DFT results

Calculations on a neutral N interstitial in Ti5Ir3 (space group P63/mcm) (32-atom cell) with r²SCAN yield a density of states within about 0.4 eV of the Fermi level of 0.974 states/eV per atom.
Calculations on Be2Hf(11-20) (space group No. 191) (film 7.5 angstroms in thickness) with MS0 (remark: doubtful: it includes the strain energy of another functional's geometry) yield a surface energy of 2.68 J/m2.
With r²SCAN, we obtain for a neutral vanadium-on-Ti antisite defect (6-fold site) in Ti3VC2 (space group No. 194) (48-atom cell, μ_i = μ_i(pure element)) (remark: doubtful: the cells may differ in a second way, such as a distortion that only some of them made, so their differences needn't come from the stated change) a formation energy of 0.25 eV.
Calculations on Be25As2Te27 (space group No. 160) (two widely spaced dopants) with GGA-PBEsol (remark: doubtful: the cell, or its vacuum, may be too small for this result) yield an interaction energy of the pair (negative for attraction) of -0.189 eV.
Calculations on SrLa3Ti4O12 (space group Pmm2) with PBEsol+DMFT yield a largest lasting moment of a d shell in the paramagnet of 0.318 μB and a largest instantaneous moment of a d shell of 1.317 μB.
With GGA-PBEsol, we obtain for Y2Sb(001) (space group No. 129) (film 8.4 angstroms in thickness) a work function of 2.63 eV.
Calculations on substitutional Ba on the La site in low-temperature orthorhombic La2NiO4 (25% Ba doping) with PBE0 yield a computed widest gap near the Fermi level of 1.995 eV, a computed gap between filled and empty levels of 1.995 eV, a net spin moment of the cell of 3 μB and a largest spin moment on one atom of 1.631 μB. In the lab, undoped La2NiO4 (Cmce) shows an optical gap of 4.0 eV (for charge-transfer excitations, at an unstated temperature).
Calculations on FePdP(100) (space group No. 129) (film 9.0 angstroms in thickness) with DFT-LDA (remark: doubtful) yield a work function of 5.12 eV.
Calculations on a neutral Mg-on-Pb antisite (next to 2 S and 4 Se) in MgPbSSe (space group P2/m) (32-atom cell) with HSE yield a computed widest gap near the Fermi level of 1.574 eV and a computed gap between filled and empty levels of 1.574 eV.
Calculations on substitutional Mg on the Be site in BeCdSn2As4 (space group No. 121) (1-in-5 replacement) with PBEsol+D3(BJ) (remark: doubtful: it includes the strain energy of another functional's geometry) yield a substitution energy of -0.13 eV.
Calculations on Ag substituting for Zn (site 1 of 3) in MgLa2Pt3Zn4 (space group C222) (1 in 12) with GGA-PBEsol yield a substitution energy of 0.52 eV.
With GGA-PBEsol, we obtain for substitutional Co on the Ni site (6-fold site) in Ni2AgAl3 (space group No. 156) (1-in-8 replacement) a density of states within about 0.4 eV of the Fermi level of 0.535 states/eV per atom.
Calculations on MnCuGa (space group No. 194) with DFT-LDA yield a density of states within about 0.2 eV of the Fermi level of 0.662 states/eV per atom, a spin polarisation near the Fermi level of -36.21 % and a largest spin moment on one atom of 2.856 μB.
With PET-OMat-S (machine-learned potential), we obtain for VRhNiZn (space group No. 99) a volume of 13.0 Å³/atom.
Calculations on MgCd2Se3 (space group No. 44) with HSE yield a computed band gap of 2.13 eV.
With r²SCAN+SOC, we obtain for substitutional Hf on the Sc site (12-fold site) in Sc5Pd2Au (space group No. 140) (1-in-20 replacement) (remark: doubtful: it includes the strain energy of another functional's geometry) a substitution energy of 0.57 eV.